{"compound": "ordered Sr0.75Ca0.25O", "space_group": "Cmmm", "method": "PET-MAD-S 1.6 (machine-learned potential)", "volume [Å³/atom]": 16}
{"compound": "Ta4NbVC3", "space_group": "P3m1", "method": "r²SCAN", "volume [Å³/atom]": 13}
{"compound": "B2NP", "space_group": "Pmc21", "system": "-1.2% (100) biaxial strain", "method": "GGA-PBEsol", "volume [Å³/atom]": 8}
{"compound": "Cu3Sn", "space_group": "Pm-3m", "lab value": "Cu3Sn (Cmcm): volume 14.29 Å³/atom (293 K, diffraction)", "method": "SevenNet-0 (machine-learned potential)", "volume [Å³/atom]": 14}
{"compound": "MgSnO3 (magnesium metastannate)", "space_group": "Pnma", "method": "r2SCAN+D3(BJ)-ATM", "volume [Å³/atom]": 11}
{"compound": "BiCs2F6", "space_group": "P-3m1", "method": "SevenNet-0 (machine-learned potential)", "volume [Å³/atom]": 22}
{"compound": "YSc2Al6", "space_group": "P6/mmm", "method": "HSE", "volume [Å³/atom]": 19}
{"compound": "CdGa2Se4", "space_group": "P-42m", "lab value": "CdGa2Se4 (I-4): volume 25.28 Å³/atom (diffraction)", "method": "r2SCAN50", "volume [Å³/atom]": 25}
{"compound": "ZnCuAs", "space_group": "P63mc", "system": "+2.4% (11-20) biaxial strain", "method": "r²SCAN", "volume [Å³/atom]": 18}
{"compound": "TiAg4GeS6", "space_group": "P1", "method": "optPBE-vdW", "volume [Å³/atom]": 23}
{"compound": "CdK2GeTe4", "space_group": "I-4", "method": "LDA", "volume [Å³/atom]": 35}
{"compound": "Ba3SiO", "space_group": "Imma", "system": "at 6 gigapascals", "method": "GGA-PBEsol", "volume [Å³/atom]": 26}
{"compound": "Na2RbSbO4", "space_group": "I-42m", "method": "r2SCAN+D3(BJ)", "volume [Å³/atom]": 17}
{"compound": "SiC2N4", "space_group": "Pn-3m", "system": "at 2 GPa", "method": "r2SCAN+D4", "volume [Å³/atom]": 21}
{"compound": "BaSI", "space_group": "C2/m", "method": "BEEF-vdW", "volume [Å³/atom]": 39}
{"compound": "ordered Zn0.5Cd0.5SnP1.5As0.5", "space_group": "P1", "system": "+1% (001) biaxial strain", "method": "GGA-PBEsol", "volume [Å³/atom]": 25}
{"compound": "Sr4ZnCdBi4", "space_group": "Cm", "system": "+2.4% biaxial strain in the (001) plane", "method": "r²SCAN", "volume [Å³/atom]": 35}
{"compound": "Ba3CdO4", "space_group": "Cmmm", "method": "r2SCAN+D3(BJ)", "volume [Å³/atom]": 19}
{"compound": "Y2SiSe", "space_group": "P4/mmm", "method": "TM", "volume [Å³/atom]": 24}
{"compound": "ordered In0.8Ga0.2N", "space_group": "Immm", "method": "MS-PBEl", "volume [Å³/atom]": 12}
{"compound": "BaSe2S", "space_group": "P-421m", "system": "-1% uniaxial deformation along [100]", "method": "PET-OMat-S (machine-learned potential)", "volume [Å³/atom]": 29}
{"compound": "YInCu2O4", "space_group": "R-3m", "system": "1 + 1 superlattice", "method": "PET-OMat-S (machine-learned potential)", "volume [Å³/atom]": 15}
{"compound": "PdPtHf2", "space_group": "P4/mmm", "method": "GGA-PBEsol", "volume [Å³/atom]": 18}
{"compound": "Ag2ScNaCl6", "space_group": "R3", "system": "+1.5% (0001) biaxial strain", "method": "LDA", "volume [Å³/atom]": 22}